Computed values

crystal	symmetry	case	expt.	method	remark	result
tetragonal GdCoSi	P4/nmm	-	-	SOGGA	-	density of states within about 0.2 eV of the Fermi level 0.743 states/eV per atom; spin polarisation near the Fermi level 35.48 %; largest spin moment on one atom 6.875 μB
černýite (Cu₂CdSnS₄)	-	-1.2% uniaxial strain along [001]	-	PBEsol	-	lowest optical phonon at the zone centre (negative if imaginary) 58.52 cm⁻¹
CuHg2GaS4	I-4	-	-	r2SCAN+D3(BJ)-ATM	doubtful: the gap is so narrow that the bands may be inverted	hole mass (harmonic mean over directions) 0.131 m_e
orthorhombic BaAsF	Cmcm	-1% biaxial strain in the (001) plane	-	HSE06	-	volume 24 Å³/atom
delafossite CuAlO2	R-3m	+1% biaxial strain in the (10-10) plane	-	r2SCAN	-	strain normal to the (10-10) plane -0.525 %
rhombohedral Sn₂ScSbS₅	R3m	-	-	HSE06	-	computed band gap 0.2 eV
TaRu3In2	P4/mmm	-	-	HSE06	without LO-TO splitting	highest zone-center phonon frequency 246 cm-1
alpha-PbO2-type GeO₂	-	-	GeO2 (P42/mnm): volume = 9.22 Å³/atom (diffraction)	HSE06	-	volume 9 Å³/atom
tetragonal CsLiHgSe₂	I-4m2	-	-	PBEsol	-	computed band gap 0.9 eV
orthorhombic ordered Rb₀.₇₅K₀.₂₅I	Cmmm	-	-	PET-OMat-S (machine-learned potential)	-	volume 51 Å³/atom
trigonal CaInAlGe₂	P3m1	-	-	r2SCAN	-	density of states within about 0.2 eV of the Fermi level 0.084 states/eV per atom
hexagonal Ti₃Ni₂Ag₃	P-62m	-	-	HSE06	-	formation energy -0.1 eV/atom
tetragonal ordered Mg₀.₅Zn₀.₅O	I4₁/amd	-1.5% biaxial strain in the (001) plane	Mg0.5Zn0.5O (alloy, P63mc): band gap = 4.5 eV (film)	evGW@r2SCAN	-	computed smallest direct gap 6.006 eV
rhombohedral ordered Mg₀.₅Hg₀.₅S	R3m	-	-	PET-OMAD-S (machine-learned potential)	-	volume 24 Å³/atom
cubic Mg₂Sc₆N	Fm-3m	-	-	HSE06	-	Poisson's ratio (Hill average) 0.195; longitudinal speed of sound in a polycrystal 6.732 km/s; transverse speed of sound in a polycrystal 4.144 km/s; elastic Debye temperature 491.9 K
tetragonal KAlS₂	P-4m2	-	-	GAM	-	lowest optical phonon at the zone centre (negative if imaginary) 84.96 cm⁻¹; mean electronic relative permittivity 3.598; long-wavelength refractive index (mean over directions) 1.897; birefringence (extraordinary less ordinary index) -0.100
CaPt4Ag	F-43m	-	-	PET-MAD-S 1.6 (machine-learned potential)	-	formation energy -0.6 eV/atom
ScPd2Au	P4/mmm	-	-	r2SCAN	-	computed band gap 0.0 eV
tetragonal YZrSb	P4/nmm	-	-	PET-MAD-S 1.6 (machine-learned potential)	-	formation energy -1.0 eV/atom
trigonal SrMgCu₂Ga₂	P-3m1	on the lattice of SrMgAu2Ga2	-	r2SCAN	-	resistivity times mean free path, ρλ (along c) 69.48 10⁻¹⁶ Ω m²
monoclinic BaSrCaS₃	C2/m	-	-	HSE06	-	formation energy -2.3 eV/atom
tetragonal AgNiP	P4/nmm	on the lattice of MgNiP	-	HSE06	-	computed band gap 0.0 eV
zinc blende Si₀.₅Ge₀.₅	-	+2.4% uniaxial strain along [001]	-	Tersoff (force field)	-	lowest optical phonon at the zone centre (negative if imaginary) 430.0 cm⁻¹
Mg3N2	R-3c	-	Mg3N2 (anti-bixbyite, Ia-3): band gap = 2.8 eV	HSE06	-	computed smallest direct gap 2.352 eV
monoclinic TaNb₃B₃C	Cm	-	-	HSE06	doubtful: the cell and its end members may not have kept one structure	energy of mixing from TaNb3B4 and TaNb3C4 in the Cm structure 192.3 meV/atom
monoclinic CdPbC₄N₄S₄	C2	-	-	BEEF-vdW	doubtful: it relaxed to a cell whose proportions differ from the given one's by over 8%	volume 22 Å³/atom
rhombohedral BeMg₃STe₃	R3m	-	-	HSE06	-	computed band gap 2.7 eV
hexagonal ordered Hf₀.₅Zr₁.₅NbN₃	P-6m2	-	-	r2SCAN	-	density of states within about 0.4 eV of the Fermi level 0.340 states/eV per atom
rhombohedral H₃OI	R3m	-	-	HSE06+D3	doubtful: two programs disagree under rVV10	lattice constant c 10.60 Å
rhombohedral MgTl₂O₂	R-3m	-	-	r2SCAN+D3(BJ)	-	volume 17 Å³/atom
HfZrS3Te	P3m1	-	-	r2SCAN+rVV10	without LO-TO splitting	highest zone-center phonon frequency 325 cm-1
trigonal Li₃Nb₂BiO₉	P-3m1	-	-	vdW-DF3-opt1	-	hole mass (harmonic mean over directions) 1.702 m_e